Simulation summary

Q: What does r2SCAN+rVV10 give for ScMoC2 (space group P63/mmc)?
A: The volume per atom is 11 A^3/atom.

Q: What does DFT-PBEsol give for KCl?
A: The volume per atom is 30 A^3/atom.
Experiment gives it a volume of 31.08 Å³/atom (298 K, diffraction).

Task: estimate the DFT (r2SCAN) result for tetragonal Mg₂YSc₃Pd₆ (space group I4mm, no. 107).
Answer: volume per atom 18 A^3/atom

Task: estimate the MACE-MPA-0 (machine-learned potential) result for monoclinic ordered LaAl₀.₅Ga₀.₅O₃ (space group P2₁/c, no. 14).
Answer: volume per atom 12 A^3/atom

Task: estimate the DFT (r2SCAN) result for orthorhombic ZrIr₂Si (space group Cmcm, no. 63).
Answer: volume per atom 16 A^3/atom

Q: What does DFT-PBEsol give for tetragonal Mg₂Co₂Si (space group P4/mbm, no. 127)?
A: The volume per atom is 14 A^3/atom.

Q: What does DFT-PBEsol give for orthorhombic Ta₂NbWCo₂ (space group Fmm2, no. 42)?
A: The volume per atom is 15 A^3/atom.

Task: estimate the DFT-PBEsol result for monoclinic Ba₃Sr₃BiSb₂Cl₃ (space group Cm, no. 8).
Answer: volume per atom 36 A^3/atom

Q: What does PBEsol+D3(BJ) give for orthorhombic ordered Mg₀.₂₅Cd₀.₇₅Te₀.₅Se₀.₅ (space group Cmm2, no. 35)?
A: The volume per atom is 30 A^3/atom.

Q: What does DFT-PBEsol give for tetragonal Hf₃Cr₂N₅ (space group I4/mmm, no. 139)?
A: The volume per atom is 11 A^3/atom.

Task: estimate the vdW-DF3-opt2 result for monoclinic Rh₄NiZn (space group C2/m, no. 12).
Answer: volume per atom 13 A^3/atom

Task: estimate the r2SCAN+D3(BJ) result for β-W.
Answer: volume per atom 16 A^3/atom
Experiment gives it a volume of 16.42 Å³/atom (diffraction).

Q: What does N12 give for reidite (ZrSiO₄) (space group I4₁/a, no. 88)?
A: The volume per atom is 10 A^3/atom.
In the lab, it shows a volume of 10.09 Å³/atom (diffraction).

Task: estimate the rev-vdW-DF2 result for HgTcF6 (space group C2/m).
Answer: volume per atom 15 A^3/atom

Task: estimate the DFT (LDA) result for cubic Ti₃SnC (space group Pm3̄m, no. 221).
Answer: volume per atom 14 A^3/atom

Q: What does hybrid DFT (HSE06) give for rhombohedral ordered CuCNSe₀.₂₅S₀.₇₅ (space group R3m, no. 160)?
A: The volume per atom is 19 A^3/atom.

Q: What does DFT (r2SCAN) give for trigonal NiAuAgIn₂ (space group P3m1, no. 156)?
A: The volume per atom is 19 A^3/atom.

Task: estimate the r2SCAN+rVV10 result for monoclinic Pd₈AuSn₂ (space group C2/m, no. 12).
Answer: volume per atom 16 A^3/atom

Q: What does DFT (r2SCAN) give for orthorhombic ordered Zr₀.₆Ti₀.₄N (space group Immm, no. 71)?
A: The volume per atom is 11 A^3/atom.

Q: What does DFT (r2SCAN) give for MoAl (space group P4/nmm)?
A: The volume per atom is 15 A^3/atom.

Task: estimate the MACE-MPA-0 (machine-learned potential) result for triclinic Mg₃Mn₂SnBr₁₈ (space group P1̄, no. 2).
Answer: volume per atom 29 A^3/atom

Task: estimate the DFT-PBEsol result for rhombohedral SmTlS₂ (space group R3̄m, no. 166).
Answer: volume per atom 26 A^3/atom

Q: What does PET-OMat-S (machine-learned potential) give for orthorhombic ZrTiTaGe₂ (space group Cmmm, no. 65)?
A: The volume per atom is 17 A^3/atom.

Q: What does PET-OMAD-S (machine-learned potential) give for hexagonal Be₂Zr (space group P6/mmm, no. 191)?
A: The volume per atom is 13 A^3/atom.

Task: estimate the hybrid DFT (HSE06) result for ZrNb3Fe4P4 (space group Pm).
Answer: volume per atom 13 A^3/atom

Q: What does BEEF-vdW give for Sr4CuAg3Zn2 (space group Cm)?
A: The volume per atom is 28 A^3/atom.

Q: What does DFT (r2SCAN) give for orthorhombic Zr₃ZnO (space group Cmcm, no. 63)?
A: The volume per atom is 17 A^3/atom.

Task: estimate the Stillinger-Weber (force field) result for monoclinic Zn₃STeSe (space group Cc, no. 9).
Answer: volume per atom 24 A^3/atom

Q: What does Stillinger-Weber (force field) give for Hg2ZnCd7S4Se6 (space group Cm)?
A: The volume per atom is 26 A^3/atom.

Q: What does PET-OMAD-S (machine-learned potential) give for rhombohedral ordered Ba₀.₅Sr₀.₅Se₀.₅Te₀.₅ (space group R3m, no. 160)?
A: The volume per atom is 36 A^3/atom.

Q: What does DFT-PBEsol give for orthorhombic MgPd₂As (space group Cmcm, no. 63)?
A: The volume per atom is 16 A^3/atom.

Q: What does hybrid DFT (HSE06) give for orthorhombic Ga₅ScN₆ (space group Pmm2, no. 25)?
A: The volume per atom is 12 A^3/atom.